formula	space group	system	theory	remark	largest spin moment on one atom [μB]	experiment
MnO (manganese monoxide)	Cmc2_1	-	vdW-DF-cx	-	4.201	MnO (Fm-3m): ordered moment = 4.58 μB (for Mn)
NiSnF6	R-3	under uniaxial strain of -3% in the [0001] direction, other dimensions fixed	DD-r²SCANH	-	1.857	-
MoVSe4	P-6m2	-	r²SCAN+D3(BJ)	-	1.092	-
triclinic CuWO4	P-1	-	r2SCAN meta-GGA	not the ground state	0.705	ordered moment = 0.67 μB (for Cu)